Simulation summary

Crystal  Symmetry  Case  Method  Calculated bandgap [eV]  experiment
YTaO4  P21  -1% biaxial strain in the (001) plane  HSE06@PBE  5.1  unstrained YTaO4 (phase not stated): optical gap 5.2 eV (luminescence excitation spectrum)
SnGePCl  -  sheet, +1.5% equibiaxial in-plane strain  DFT-PBEsol  1.2  -
ScInAlN3  P3m1  -1.5% biaxial strain in the (10-10) plane  DFT (LDA)  1.6  -
LaYO3  P-3m1  -0.5% biaxial strain in the (10-10) plane  HSE06@PBE  5.7  -
HfCl₄  P2/c, #13  strained +2.25% in shear between [010] and [001]  HSE06@PBE  5.4  -
LaBiAl2O6  I-42m  -  HSE06@PBE  3.9  -
InGa3N4  P3m1  -  HSE06@PBE  1.8  InGa3N4 (alloy, P63mc): band gap 2.55 eV (film, 105 nm, 295 K, optical transmission)
ordered Cd₀.₅Hg₀.₅S  P3m1, #156  -  HSE06@PBE  1.1  -